## Sc$_2$Sn$_3$Bi (I4$_1$/amd, tetragonal), substitutional zinc on the tin site (ZnSn) (next to 2 Bi, 6 Sc and 4 Sn), substituted fraction x = 1/12
HSE06 results
substitution energy: 0.3 eV

## Ti$_8$GaC$_4$ (I4/m, tetragonal), substitutional zirconium on the titanium site (ZrTi) (site 2 of 2), 12.5% Zr substitution
PBEsol+SOC results
density of states within about 0.4 eV of the Fermi level: 0.613 states/eV per atom

## HfNi$_2$As$_2$ (P$\bar{3}$m1, trigonal), substitutional platinum on the nickel site (PtNi), substituted fraction x = 1/12
LDA results
density of states within about 0.4 eV of the Fermi level: 0.604 states/eV per atom

## ScTi$_2$Zn$_6$ (P6/mmm, hexagonal)
PET-MAD-S 1.6 (machine-learned potential) results
elastic constant C44: 45.14 GPa
Poisson's ratio (Hill average): 0.253
longitudinal speed of sound in a polycrystal: 4.994 km/s
transverse speed of sound in a polycrystal: 2.872 km/s
elastic Debye temperature: 380.7 K

## BaSrGeS4 (P21/m), B substituting for Ge, 25% B
HSE06 results
theoretical widest gap near the Fermi level: 2.868 eV
theoretical gap between filled and empty levels: 0.000 eV

## SrZn$_2$Ge$_2$ (P4/nmm, tetragonal), (100)-oriented surface, 8.7 Å slab
MS-B86bl results
remark: doubtful: it includes the strain energy of another functional's geometry
surface energy: 0.7 J/m2

## Zr$_4$PtCu (P4/mmm, tetragonal), (110)-oriented surface, 7.0 Å slab
MACE-MPA-0 (machine-learned potential) results
surface energy: 1.6 J/m2

## BaC$_2$ (C2/c, monoclinic)
HSE06 results
shortest distance between two atoms: 1.251 Å

## TiWCu, (100) thin film, around 8 Å in thickness, indices relative to the ordered structure's axes
PBEsol results
lattice constant a: 3.130 Å
lattice constant b: 8.767 Å
mean distance to the nearest neighbour: 2.567 Å
height between the outermost atoms: 6.140 Å

## TaNi$_2$Si$_2$ (Fmmm, orthorhombic)
LAK results
density of states within about 0.4 eV of the Fermi level: 0.477 states/eV per atom

## InGaNAs (R3m, rhombohedral), (11$\bar{2}$0)-oriented surface, 9.3 Å slab
r2SCAN results
mean distance to the nearest neighbour: 2.128 Å
distance between the film's outermost nuclei: 8.974 Å
shortest distance between two atoms: 1.855 Å

## Cs$_4$HClBr$_2$ (P2/m, monoclinic), substitutional tellurium on the bromine site (TeBr) (site 2 of 2), substituted fraction x = 1/8
HSE06 results
remark: doubtful
largest spin moment on one atom: 0.813 μB

## MgCo$_2$V$_2$O$_8$ (C2/m, monoclinic)
r2SCAN results
largest spin moment on one atom: 2.604 μB

## Ga$_7$BAs$_4$Sb$_4$ (Amm2, orthorhombic)
PBEsol0 results
theoretical widest gap near the Fermi level: 1.318 eV
theoretical gap between filled and empty levels: 1.318 eV

## Cu2Sb-type MnAlGe (P4/nmm, tetragonal), substitutional gallium on the germanium site (GaGe), substituted fraction x = 1/8
PBEsol results
density of states within about 0.4 eV of the Fermi level: 0.503 states/eV per atom
spin polarisation near the Fermi level: -24.97 %
net spin moment of the cell: 15.51 μB
largest spin moment on one atom: 1.940 μB

## WRhAl$_2$ (Cmmm, orthorhombic)
PET-OMat-S (machine-learned potential) results
remark: doubtful: it relaxed to a cell whose proportions differ from the given one's by over 8%
volume: 14 Å³/atom

## PdAgSn4 (P4/mmm), Ge substituting for Sn, 1 in 16
r2SCAN results
density of states within about 0.4 eV of the Fermi level: 0.443 states/eV per atom

## Ti$_2$WMoS$_8$ (Pmm2, orthorhombic), neutral sulfur vacancy (VS) (next to 2 Ti and 1 W), supercell size: 24 atoms
r2SCAN+SOC results
density of states within about 0.4 eV of the Fermi level: 0.415 states/eV per atom

## Cs2LiFeCl6, (110) film, about 14 Å thick, with Br for the outermost Cl
HSE06 results
largest spin moment on one atom: 4.169 μB

## Sr$_2$Ni$_4$GeSi (P$\bar{3}$m1, trigonal), neutral nickel vacancy (VNi) (next to 3 Ni and 3 Si), 32-site supercell, all Δμ = 0 relative to the elemental phases
r2SCAN results
formation energy: 1.0 eV

## In$_2$GaAl$_3$P$_6$ (C2, monoclinic), neutral phosphorus vacancy (VP) (next to 2 Al and 2 In), supercell size: 36 atoms
r2SCAN results
remark: doubtful: the moment doesn't fit the electron count, so bands are partly filled on this k-mesh
net spin moment of the cell: 0.833 μB
largest spin moment on one atom: 0.095 μB

## CaZn$_2$AlSi (I$\bar{4}$m2, tetragonal), neutral zinc on the aluminum site (ZnAl), 25-site supercell, all Δμ = 0 relative to the elemental phases
LDA results
remark: doubtful: it includes the strain energy of another functional's geometry
formation energy: 0.1 eV

## Ag2HgSnTe4 (I-42m)
HSE06 results
theoretical widest gap near the Fermi level: 0.259 eV
theoretical gap between filled and empty levels: 0.259 eV

## TaPtAl (F$\bar{4}$3m, cubic), (110)-oriented surface, 10.6 Å slab
WC results
remark: doubtful: it includes the strain energy of another functional's geometry
surface energy: 2.7 J/m2

## Cd$_2$Hg$_2$SSe$_3$ (R3m, rhombohedral), substitutional tellurium on the selenium site (TeSe) (next to 3 Cd and 1 Hg), substituted fraction x = 1/12
PBEsol+D3(BJ) results
remark: doubtful: it includes the strain energy of another functional's geometry
substitution energy: 0.5 eV

## CeNi$_2$Ge$_2$ (I4/mmm, tetragonal)
PBEsol+SOC results
density of states within about 0.2 eV of the Fermi level: 1.497 states/eV per atom
largest spin moment on one atom: 0.065 μB
largest orbital moment on one atom, in size: 0.050 μB

## ZrTi$_2$Pd$_4$Sb$_4$ (I$\bar{4}$2m, tetragonal)
PBEsol results
theoretical band gap: 0.7 eV

## MgPd$_2$As (Cmcm, orthorhombic)
r2SCAN results
volume: 16 Å³/atom

## Mo$_3$VS$_4$Te$_4$ (Pm, monoclinic), substitutional chlorine on the tellurium site ($\mathrm{Cl_{Te}}$) (site 3 of 4), substituted fraction x = 1/8
rVV10 results
density of states within about 0.4 eV of the Fermi level: 0.540 states/eV per atom

## SrNiCu2Ga4 (R-3m), (10-10) surface, 4.7 Å film
r2SCAN results
mean distance to the nearest neighbour: 2.491 Å
distance between the film's outermost nuclei: 4.584 Å
shortest distance between two atoms: 2.290 Å

## Bi$_3$InSe$_6$ (Cmc2$_1$, orthorhombic), substitutional gallium on the indium site (GaIn), substituted fraction x = 1/4
B1WC results
theoretical widest gap near the Fermi level: 1.547 eV
theoretical gap between filled and empty levels: 1.547 eV
expt.: Bi1.5In0.5Se3 (alloy, R-3m): band gap = 0.6 eV (film, optical)

## CrZrTaC$_3$ (Imm2, orthorhombic), (010)-oriented surface, 4.5 Å slab
HSE06 results
work function: 3.5 eV